DFT results

crystal  space group  case  theory  theoretical bandgap energy [eV]  measured
Al2Mo  P4/mmm  -  DFT (PBE)  0.00  Al2Mo (phase not stated): band gap = 0 eV (metallic, no gap)
cubic strontium titanium trioxide  -  -  HSEsol  3.18  band gap = 3.3 eV (perovskite)
MgCd3Te4  Cm  +2.4% biaxial strain in the (010) plane, other dimensions held  DFT-LDA  0.76  -
tetragonal AgIn₄  No. 139  -  r2SCAN meta-GGA  0.00  -
Si7C4Ge3  R3m  -2.25% biaxial strain in the (0001) plane, other dimensions held  DFT (PBE)  0.00  -
trigonal cadmium metaarsenate  No. 162  +3% isotropic strain within the (0001) plane  GW (G0W0@PBE)  3.26  -
hexagonal NiCu  No. 187  -  RPBE  0.00  -
cubic perovskite lead(II) titanate  -  Pm-3m starting model  GW (G0W0@PBE)  2.82  -
AlGaN2  P3m1  -  HSE06 hybrid DFT  4.23  -
zinc-blende cadmium monosulfide  No. 216  -  HSE06 hybrid DFT  1.85  band gap = 2.4 eV (zincblende, 300 K, direct)
orthorhombic RbLiTa₂O₆  No. 25  -1% strain applied along the [100] axis  HSE06@PBE  4.04  -
rhombohedral Cs₂Al₂SO₃  No. 166  -  HSE06 hybrid DFT  4.75  -
monoclinic YGa₂AlO₆  No. 8  lattice parameters set to InGa₂AlO₆ values  DFT (PBE)  3.23  -
Y2Sc2InN5  R3m  -  DFT (PBEsol)  0.52  -
alpha-cobalt metal  No. 194  P = 10 GPa  DFT (PBEsol)  0.00  Co (P63/mmc) at ambient pressure: band gap = 0 eV (a metal, no gap)
trigonal InGaAlAs₃  No. 156  -  HSE06 hybrid DFT  1.01  -
monoclinic RuCoNi₂Si₈  No. 10  -2% isotropic strain within the (001) plane  r2SCAN meta-GGA  0.00  -
orthorhombic WMoO₆  No. 35  ε = +3% along [001], all other strain components zero  DFT (PBEsol)  0.81  -
rhombohedral scandium chromite  No. 161  moments aligned ferromagnetically  HSEsol  4.03  -
monoclinic Zn₄Se₂STe  No. 6  +1.5% isotropic strain within the (010) plane  HSE06@PBE  1.50  -
Hg3Bi2S2Cl8  C2/m  -1% biaxial strain in the (001) plane  PBE0@PBE  4.78  unstrained Hg3Bi2S2Cl8 (C2/m): band gap = 3.26 eV (optical measurement)
Ge2NCl  -  sheet, +2% biaxial strain in its plane  HSE06@PBE  1.28  -
Na2PtO2  Immm  -1.2% biaxial strain in the (001) plane  HSE06@PBE  3.16  -
cubic gallium(III) antimonide  -  -  HSEsol  0.76  band gap = 0.7 eV (sphalerite)